DFT results

Calculations on ordered Hg0.5Zn0.5S in R3m, no. 160 (pressure: 6 GPa) with PBE yield a volume change of -8.260 %.
Calculations on La2AuAgAl6 in P4mm, no. 99 ([010] axis strained by +2%, remaining dimensions unchanged) with PBE yield a calculated E_g of 0.00 eV.
Calculations on PbCdS2 in P3m1, no. 156 with PBE (remark: doubtful: it includes the strain energy of another functional's geometry) yield a heat of formation of -0.49 eV per atom.
With PET-OMat-S (machine-learned potential), we obtain for ordered Sn0.5Ge0.25Si0.25 in Cm, no. 8 a lowest optical-branch frequency at the BZ center (negative for an imaginary mode) of 37.62 cm-1.
With PW91, we obtain for monoclinic NaOH (+2.25% equibiaxial strain in (010)) (remark: doubtful) a m_h* (harmonic average over directions) of 1.383 m_e.
With PBEsol, we obtain for Mn2NCl in R-3m (remark: not the ground state; doubtful: it includes the strain energy of another functional's geometry) a heat of formation of -0.19 eV per atom.
With LDA, we obtain for AlB5N5P in Cm, no. 8 ([100], [010] shear strain component = +2.25%) a calculated E_g of 0.00 eV.
Calculations on 2H-WSe2 with B3PW91 yield a calculated direct gap E_g,dir of 2.597 eV. Measurements on it find a smallest direct gap of 1.78 eV (2H, single crystal, 117 K, A exciton series limit, n = 2 to 5, thickness above 200 nm, exciton absorption series).
With rigid-ion Morse (force field), we obtain for Sr2ZrSnO6 in I4/m, no. 87 (+1.5% equibiaxial strain in (001)) an E_strained − E_unstrained of 5.527 meV/atom and a mean in-plane stress σ_∥ (positive = tensile) of 4.195 GPa.
With PBE, we obtain for ordered Cd0.5Zn0.5Se0.5Te0.5 in P3m1, no. 156 (+3% equibiaxial strain in (10-10)) a volume of 30.5 Å³/atom.
With PET-OMat-S (machine-learned potential), we obtain for ordered CdSe0.5Te0.5 in P3m1, no. 156 a volume of 33.1 Å³/atom.
With PBE, we obtain for cubic HfO2 in Fm-3m, no. 225 an energy difference ΔE with respect to the P21/c phase of 80.35 meV/atom.
Calculations on a free-standing 2D crystal of ordered W0.25Mo0.75O3 (in-plane uniaxial ε = +1%, ⊥ shortest lattice translation) with r2SCAN (remark: doubtful) yield an electron affinity χ of 7.99 eV.
With PBE, we obtain for Fe3Sb in Pm-3m, no. 221 a volume of 14.4 Å³/atom.
With LDA, we obtain for ordered Ba0.5Ca0.5NbO3 in P4/mmm, no. 123 (remark: doubtful) a density of states N(E) averaged over approximately E_F ± 0.2 eV of 0.247 states/eV per atom.
Calculations on cubic Laves phase NbCr2 (-1% equibiaxial strain in (111)) with PBE yield a volume of 13.8 Å³/atom. When unstrained NbCr2 (Fd-3m) is measured, the volume is 14.13 Å³/atom (diffraction).
Calculations on sphalerite ZnSe with PBE yield a Hill shear modulus of 27.43 GPa, a polycrystalline Young's modulus (Hill) of 71.57 GPa, a c11 of 84.13 GPa, a c12 of 49.48 GPa and a c44 of 37.33 GPa. Experimentally, ZnSe (F-43m) has a shear modulus of 29.1 GPa, a Young's modulus of 71 GPa (polycrystal), a C11 of 90 GPa (zincblende, 298 K), a C12 of 48.8 GPa (cubic, 293 K) and a C44 of 39.2 GPa (zinc blende).
Calculations on AgCu2Al3 in Fmm2, no. 42 with PBEsol yield a density of states N(E) averaged over approximately E_F ± 0.2 eV of 0.300 states/eV per atom.
Calculations on ReWS2Se2 in P3m1, no. 156 with r2SCAN+rVV10 yield a volume of 19.1 Å³/atom.
Calculations on ordered Mg0.25Zn0.75O in Amm2, no. 38 (-2.4% equibiaxial strain in (010)) with SCAN yield a m_h* (harmonic average over directions) of 0.720 m_e.
With GLLB-SC, we obtain for ZnSiO3 in Ibam, no. 72 (+1% strain applied along the [010] axis) an electron band mass of 0.52 m_e.
Calculations on Pb2Si4CGe5 in P3m1 with rVV10 yield a volume of 22.8 Å³/atom.
With LDA, we obtain for InGaO3 in R32, no. 155 ([0001], [1-100] shear strain component = +4.5%) a calculated E_g of 1.25 eV. In the lab, unstrained InGaO3 (β-Ga2O3 type, C2/m) shows a band gap of 3.3 eV (approximate).
With PBE, we obtain for TiSnS4 in Imma, no. 74 (-0.5% strain applied along the [010] axis) a volume of 22.4 Å³/atom.
Calculations on TiCrIr2B2 in P-62m with PBE yield a heat of formation of -0.62 eV per atom.
Calculations on B31 NiSi ([010], [100] shear strain component = +3%) with r2SCAN+rVV10 yield a density of states N(E) averaged over approximately E_F ± 0.2 eV of 0.250 states/eV per atom.
With vdW-DF-cx, we obtain for CoPd2Ni3 in Amm2 a density of states N(E) averaged over approximately E_F ± 0.2 eV of 1.400 states/eV per atom, a DOS spin polarization near E_F of -76.59 % and a maximum atom-resolved spin moment of 1.860 μ_B.
Calculations on wurtzite AlN in P63mc (+1.5% shear strain between [0001] and [1-100]) with HSE06 yield a calculated E_g of 5.69 eV. Experimentally, unstrained AlN (wurtzite, P63mc) has a band gap of 6.2 eV (298 K).
Calculations on Pt8PI in P-4, no. 81 with PBE yield a crystallographic density D_x of 16.91 g/cc, an average nearest-neighbour interatomic distance of 2.437 angstrom, a lattice constant a of 5.361 angstrom, a unit-cell edge length c of 5.872 angstrom and a mean distance between the Pt site and its first-shell neighbors of 2.414 angstrom.
Calculations on Co2Ag2AlSb in P3m1, no. 156 with PBE (remark: doubtful) yield a density of states N(E) averaged over approximately E_F ± 0.2 eV of 0.804 states/eV per atom.
Calculations on rock-salt GeC in Fm-3m, no. 225 with GFN1-xTB (tight binding) yield a K_0 of 164 GPa.
Calculations on GeSiCSn in Pmm2, no. 25 (pressure: 10 GPa) with RPBE yield a calculated E_g of 0.00 eV.